Calculated properties

Formula & Symmetry & Case & Theory & Remark & Result & measured \\
\hline
beta-Sr2SiO4 & P21/c & Rb substituting for Sr (8-fold site), 1 in 8 & r2SCAN+D3(BJ) & - & calculated largest energy gap near the Fermi level 5.210 eV; calculated energy of the lowest unoccupied state relative to the highest occupied state 0.000 eV & - \\
IrAg2CuAl4 intermetallic & P3m1 & (11-20) slab, 8.4 Å film & r²SCAN & doubtful: the cells may differ in a second way, such as a distortion that only some of them made, so their differences needn't come from the stated change & surface energy per unit area 1.33 J m-2 & - \\
lutetium oxide bromide (LuOBr) & - & tellurium on the bromine site in a sheet, 25% Te & GGA-PBEsol & doubtful & work function 5.73 eV & - \\
manganese vanadium sulfide (Mn2VS4) & C2/m & (001) slab, 15.6 Å film & GGA-PBEsol & - & magnetization M 0.76 μB/atom & - \\
Heusler NbCo2Al & - & - & r²SCAN & - & magnetization M 0.50 μB/atom & saturation moment per atom = 0.3375 μB \\
Au2Cu4Sn5Bi & P3m1 & neutral Sn vacancy (site 3 of 5), 36-atom cell, from the pure elements & r²SCAN & - & E_f 1.20 eV & - \\
rhodium telluride (Rh3Te8) & R-3 & selenium on the tellurium site (4-fold site), 1 in 24 & r²SCAN & - & substitution energy E_sub 0.19 eV & - \\
LuScCl4Br2 & C2 & - & optB88-vdW & - & electron effective mass 1.37 m_e & - \\
Ca2Mg3Ag intermetallic & P6_3/mmc & mercury on the silver site, 1 in 6 & r²SCAN & - & N(E) within ~0.4 eV of E_F 0.576 states/eV per atom & - \\
Al6P5Sb & P3m1 & sulfur on the phosphorus site (site 5 of 5), 1 in 15 & SevenNet-l3i5 (machine-learned potential) & - & substitution energy E_sub -0.32 eV & - \\
barium niobium oxide (Ba2Nb5O9) & P4/mmm & tungsten on the niobium site (5-fold site), 1 in 10 & r²SCAN & - & lattice parameter along the a axis 4.171 angstrom; lattice parameter c 12.21 angstrom; average nearest-neighbor distance at the 5-coordinate dopant site 2.076 angstrom; relative change in mean atomic volume -0.698 % & - \\
CoAl5 intermetallic & I4/mcm & - & AM05 & - & N(E) within ~0.4 eV of E_F 0.328 states/eV per atom & - \\